Computed values

ordered Sn0.5Si0.5O2 (C222_1, #20) by PBEsol => average high-frequency dielectric constant 2.820, mean long-wavelength refractive index 1.679
(010)-oriented Fe3Co2 surface (Fmmm, #69), 4.0 Å thin film by PBEsol => largest atomic spin magnetic moment 2.830 μ_B
ordered Ge0.5Si0.5O2 (P2_12_12, #18), substitutional gallium on the germanium site, substituted fraction x = 1/4 by PBE => substitution energy E_sub 1.1 eV
Mg8SnSi2Ge (I4/mmm, #139) by MACE-MPA-0 (machine-learned potential) => ΔEf -0.2 eV per atom
In2AlN3 (P3m1, #156) by PBE+D3 => theoretical widest band gap in the vicinity of the Fermi level 0.234 eV, theoretical E_LUMO − E_HOMO 0.234 eV
RuCuAl4 (R-3m, #166) by SevenNet-l3i5 (machine-learned potential) => atomic volume 17 Å3/atom
ordered In0.5Ga0.5Te (I222, #23) by LDA => atomic volume 28 Å3/atom
Mn2SbPSe6 (R3), sheet, 2 layers by LDA => magnetization M 0.8 μB/atom
In2GaAlN4 (Cm) by GW (G0W0@PBE) => theoretical bandgap energy 1.4 eV
Bi4SSeTe4 (C2/m, #12) by PET-OMAD-S+D3(BJ) (machine-learned potential) (remark: without LO-TO splitting) => highest Γ-point phonon frequency 187 1/cm
CdHgSeTe (P3m1, #156) by Stillinger-Weber (force field) => bulk modulus B 47 GPa
half-Heusler ScAuSn (F-43m), (110) surface, 9.2 Å film by LDA (remark: doubtful: it includes the strain energy of another functional's geometry) => surface energy 1.7 J/m²
ScInN2 (P3m1), (11-20) surface, 3.5 Å film by PBE (remark: doubtful: it includes the strain energy of another functional's geometry) => surface energy 1.3 J/m²
rock-salt TiN (Fm-3m) by PW91 => density of electronic states g(E) within roughly 0.2 eV on either side of the Fermi level 0.427 states/eV per atom, average Fermi velocity 6.974 10⁵ m/s
ordered Al0.5In0.5N (P3m1, #156), substitutional carbon on the nitrogen site (site 2 of 6), substituted fraction x = 1/24 by PBE+D3(BJ) (remark: doubtful) => substitution energy E_sub 3.2 eV
ordered Sc0.5Al0.5N (R3m, #160), neutral fluorine at an interstitial site, supercell of 28 atoms by LDA => largest atomic shift in the host crystal 0.134 Å
(10-10)-oriented 4H-Ge surface (P6_3/mmc, #194), 10.4 Å slab, dangling bonds saturated with H by r²SCAN+D3(BJ) => conduction band minimum below the vacuum level 3.5 eV
Nb2WMoS8 (Pmm2, #25), neutral molybdenum antisite on the sulfur site (site 4 of 4), 24-atom host supercell, chemical potentials taken from the elemental phases by SevenNet-0 (machine-learned potential) (remark: doubtful: it includes the strain energy of another functional's geometry) => ΔEf 2.7 eV
alpha-GeS, atomically thin sheet, 3-layer stack by HSE06@PBE => theoretical bandgap energy 2.2 eV; vs measured: GeS (Pnma): band gap 1.6 eV (nanostructure, 60 layers, absorption edge)
MnFeNi2 (P4/mmm), (110) surface, 5.6 Å film by PBE => E_vac − EF 4.4 eV
InGa2AlSb4 (P1, #1), neutral gallium self-interstitial, supercell of 32 atoms by mBJ => theoretical widest band gap in the vicinity of the Fermi level 0.541 eV, theoretical E_LUMO − E_HOMO 0.000 eV
Mg2SnSiN4 (I-4, #82) by LDA => CBM effective mass 0.26 m₀
ε-Ag3Sn (Pmmn), Zn substituting for Ag (site 1 of 2), 1 in 24 by PBEsol => length of lattice vector a 4.740 Å, unit cell dimension b 5.955 Å, unit-cell parameter c 5.138 Å, ⟨d⟩ from the doped site to its 12 NNs 2.938 Å, volume change per atom -0.142 %
ordered In0.5Al0.5Sb (P-4m2, #115), +1% biaxial strain in the (001) plane by PBEsol => theoretical widest band gap in the vicinity of the Fermi level 0.461 eV, theoretical E_LUMO − E_HOMO 0.461 eV